Computed values

zinc-blende magnesium sulfide / DFT (LDA) / calculated band gap 3.37 eV
antimony selenoiodide (Pnma) / PBEsol+D3(BJ) (remark: doubtful) / hole mass (harmonic mean over directions) 0.626 m_e
AlBAs2, sheet, on the lattice of AlBP2 / DFT (r2SCAN) / electron affinity 3.40 eV
c-zirconia / DFT-PBEsol / shear modulus (Hill average) 111.1 GPa / Young's modulus (Hill average) 290.9 GPa / elastic constant C11 550.3 GPa / elastic constant C12 107.2 GPa / elastic constant C44 67.22 GPa; vs observed: Young's modulus = 200 GPa (cubic, ceramic, 293 K), C11 = 410 GPa (cubic, single crystal), C12 = 110 GPa (cubic, single crystal, Y2O3-stabilised, 4-20 wt% Y2O3), C44 = 60 GPa (cubic, single crystal); ZrO2 (monoclinic, P21/c): shear modulus = 96 GPa (polycrystal, 298 K)
high tridymite (silica) / PBE+D3 / calculated smallest direct gap 5.417 eV; vs observed: SiO2 (P42/mnm): optical gap = 8.75 eV (single crystal, 290 K, optical absorption threshold)
LiBiO<sub>2</sub> (P-6m2) / SevenNet-0+D3(BJ) (machine-learned potential) (remark: without LO-TO splitting) / highest zone-center phonon 339 cm⁻¹
Fe<sub>2</sub>Ni<sub>3</sub> (R-3m), biaxially strained by +1.5% in the (0001) plane, cell otherwise fixed / DFT-PBEsol / density of states within about 0.2 eV of the Fermi level 1.191 states/eV per atom / spin polarisation near the Fermi level -62.13 % / largest spin moment on one atom 2.484 μB / energy relative to the unstrained cell 6.641 meV/atom / mean in-plane stress, positive in tension 6.949 GPa
SnGeO<sub>2</sub> (Cmc2<sub>1</sub>), 2 GPa / GLLB-SC / calculated smallest direct gap 3.051 eV
GeSb<sub>2</sub>Se<sub>4</sub>, 2D sheet, uniaxial strain of +1% in the sheet plane, transverse to the shortest primitive vector / RPBE (remark: doubtful) / electron affinity 4.66 eV
Ir3Cu5 (Cmm2), on the lattice of Ir3Co5 / DFT-PBE / density of states within about 0.2 eV of the Fermi level 0.677 states/eV per atom
LaAlO3 (Imma) / DFT-PBE (remark: doubtful) / lowest optical phonon at the zone centre (negative if imaginary) 51.68 cm⁻¹
Mn<sub>2</sub>CoGaN (P4/mmm), shear strain of +4.5% between the [100] and [001] directions / DFT-PBE / mean distance to the nearest neighbour 2.029 Å / shortest distance from Ga to its first shell of neighbours 2.614 Å / longest distance from Ga to its first shell of neighbours 2.734 Å
KNbO3 (Amm2), -2% uniaxial strain along [100] / DFT-PBE / calculated band gap 2.40 eV
zinc-blende SiSn / DFT-PBEsol / electron effective mass 0.13 electron masses
Ti3Pt (Pm-3n) / DFT-PBE / formation energy -0.63 eV per atom
LaSiGeTaO8 (I-4m2), +1.5% biaxial strain in the (100) plane, other dimensions held / DFT-PBE / energy relative to the unstrained cell 7.702 meV/atom / mean in-plane stress, positive in tension 6.250 GPa